First-principles data

When LaOs2Hg2C [P4/mmm] is calculated with r²SCAN, the ρ is 14.11 g/cm^3, the mean NN distance is 2.473 angstrom, the lattice constant a is 4.150 angstrom, the unit cell dimension c is 6.372 angstrom and the average distance from the Hg site to its 5 nearest neighbors is 2.756 angstrom.
When InGa₄PAs₄ [R3m, no. 160] (at 6 GPa) is calculated with HSE06, the (V − V0)/V0 is -6.620 %.
We ran r2SCAN+D3(BJ) on MnF₆ [R3̄, no. 148] and found that its largest local spin magnetic moment μ_spin is 1.096 Bohr magnetons.
We ran GLLB-SC on C₅H₄Br₂OS₂ [C2/c, no. 15] (at 3 GPa) and found that its hole conductivity effective mass (directional harmonic mean) is 0.856 m_e.
We ran OFR2 on In₂B₂P₃As [P3m1, no. 156] and found that its volume is 17.6 Å³ per atom.
When ordered Nb₃Mo₀.₂₅W₀.₇₅ [I4/mmm, no. 139] (-1% biaxial strain in the (001) plane) is calculated with r²SCAN, the lattice constant a is 9.137 angstrom, the unit cell dimension c is 6.570 angstrom, the ρ is 10.67 g/cm^3, the mean NN distance is 2.810 angstrom, the minimum distance from Mo to its nearest neighbors is 2.809 angstrom and the longest Mo bond length in the first coordination shell is 2.809 angstrom.
We ran r2SCAN+D3(BJ) on Xe [Fmmm, no. 69] and found that its energy with respect to the hexagonal close-packed structure is 22.39 meV/atom.
When Y₃In₅ [Cmmm, no. 65] is calculated with PBEsol, the Debye temperature from elastic constants is 251.1 K.
When CdSrCrSnO₆ [F4̄3m, no. 216] is calculated with r²SCAN, the volume is 12.0 Å³ per atom.
When LaZn₂GaAl [Imm2, no. 44] (at 2 GPa) is calculated with PBEsol, the calculated band-gap energy is 0.00 eV.
When SnC₉Si₂ [P4̄m2, no. 115] is calculated with HSE06 (remark: doubtful), the calculated band-gap energy is 0.40 eV.
We ran r²SCAN on Fe₉Co₂Mn [P4/mmm, no. 123] and found that its bulk modulus is 177 GPa.
When BaAg₂Ga₃ [P6/mmm, no. 191] is calculated with SevenNet-l3i5 (machine-learned potential), the lowest zone-center optical phonon frequency (negative if imaginary) is 21.72 cm-1.
When AgGaS2 [P3m1] (-1.5% uniaxial strain along [11-20]) is calculated with HISS, the calculated smallest valence-to-conduction band gap at the same k-point is 2.175 eV and the hole conductivity effective mass (directional harmonic mean) is 0.716 m_e. Experimentally, unstrained AgGaS2 (I-42d) has a band gap of 2.65 eV.
When Ca₂Au₂Ga₃Al [Cm, no. 8] is calculated with HLE17, the electronic density of states near the Fermi level (within about 0.2 eV) is 0.324 states/eV per atom.
We ran PET-OMat-S (machine-learned potential) on Ta2Al [I4/mmm] and found that its elastic modulus C44 is 92.36 GPa and its Poisson's ratio from the Hill-averaged bulk and shear moduli is 0.312.